First-principles data

Within r2SCAN, from the optical spectrum, tetragonal YSi2 is found to have a Drude plasma frequency of 5.68 eV.
Within r²SCAN, Ca3 Se4 Sn1 (space group R-3m, #166) is found to have a modulus of elasticity in shear of 33 GPa and a Young modulus of 83 GPa.
Mg3CdS4 (space group P-43m) was studied in r2SCAN+rVV10, where its density equals 2.82 g/cm³, its E_compound − E_competing phases equals 44 meV/atom and its cohesive energy per atom equals 3.81 eV atom⁻¹.
Within strained cells' stresses (r2SCAN+rVV10), 1T-SnSe2 (space group P-3m1, #164) (temperature: 600, carriers: holes, doping: 19) is found to have a longitudinal modulus CL as entered in AMSET of 59 GPa.
The (311) surface of B1 Ir6 Sc2 (space group Fm-3m, #225) was studied in PBEsol, where its surface energy per unit area equals 3.0 J/m2.
Pb1 S4 Sc2 (space group Pnma, #62) was studied in r²SCAN, where its LTC in the direction of easiest heat flow at 300 K from the phonon Boltzmann equation at the r2SCAN level equals 1.58 W/mK and its κL(isotopically pure)/κL(natural) − 1 (r2SCAN, 300 K) equals 0.67 %.
Al17 N3 O21 (space group P1, #1) was studied in GW (G0W0 from r2SCAN), where its calculated E_gap equals 7.3 eV.
wurtzite-stannite Cu2ZnSiS4 was studied in strained cells' stresses (r2SCAN), where its longitudinal modulus CL as entered in AMSET equals 138 GPa.
S4 Sc6 Zn1 (space group Cmcm, #63) was studied in isotropic Eliashberg theory in r2SCAN, where its Tc (iso. Eliashberg, r2SCAN, incl. any SOC correction) equals 0.4 K.
Within HSE06, As1 Cu1 Ge1 Te1 (space group Pca21, #29) is found to have a volume of 24 Å³ per atom.
Within r2SCAN+rVV10, the (100) surface of LiBi (space group P4/mmm) is found to have an electron work function of 3.9 eV.
Ca1 O6 W2 (space group Pnma, #62) (nonmagnetic calculation) was studied in r2SCANh, where its ΔEf equals -2.5 eV atom⁻¹.
The (100) surface of Co1 Mn3 (space group Cmcm, #63) was studied in r²SCAN, where its surface energy per unit area equals 2.0 J/m2.
N5 Ti4 (space group I4/m, #87) was studied in anisotropic Eliashberg theory in PBEsol, where its critical temperature within the anisotropic Migdal–Eliashberg formalism equals 6.6 K.
The (001) surface of Hf2 Ni2 P3 (space group C2/m, #12) (nonmagnetic calculation) was studied in r²SCAN, where its surface energy per unit area equals 1.4 J/m2.
Be1 S4 Zn3 (space group I-42m, #121) was studied in r2SCAN with independent particles and HSE06's gap, where its Abbe no. equals 22.7, its spread in the absorption edge across light polarizations equals 0.06 eV and its high-frequency dielectric constant ε∞ in the independent-particle approximation equals 5.18.
Within r²SCAN, O6 Sn1 Ti2 (space group Pbcn, #60) is found to have a modulus of elasticity in shear of 96 GPa and a Young modulus of 252 GPa.
The (010) surface of O4 Sn1 Ti1 (space group Cmm2, #35) was studied in r²SCAN, where its ionization potential (IP) equals 7.6 eV.
Ga4 Ge4 La3 (space group P2/m, #10) was studied in phonons alone in r2SCAN, at 300 K, where its r2SCAN electron mean free path at 300 K, including any spin-orbit correction equals 13.7 nm and its electron-phonon resistivity ρe-ph at T = 300 K equals 40.40 μΩ cm.
As2 Mo2 O9 (space group Pbcn, #60) was studied in r2SCANh, where its ΔEf equals -1.7 eV atom⁻¹.
Experiment gives Co1 Nb2 O6 (Pbcn) a volume of 11.32 Å³/atom (diffraction). Within r²SCAN, Co1 Nb2 O6 (space group P42/mnm, #136) is found to have a volume of 11 Å³ per atom.
Ti2SnC MAX phase was studied in r2SCAN, harmonic, where its ω_max (r2SCAN) equals 621 cm⁻¹, its lowest r2SCAN phonon frequency at zone-boundary points q = G/2 (negative if imaginary) equals 46 cm⁻¹, its first phonon band gap edge ratio from r2SCAN (upper/lower, 1 when there is no gap) equals 1.54 and its volumetric lattice heat capacity CV/V at 298 K from r2SCAN harmonic phonons equals 2.264 MJ/(m³·K).
Within r²SCAN, the (20-21) surface of TbMgPd (space group P-62m) is found to have a surface energy per unit area of 1.1 J/m2.
Zr3O3N2 (space group Cmcm) was studied in r2SCAN+rVV10, where its incompressibility equals 187 GPa.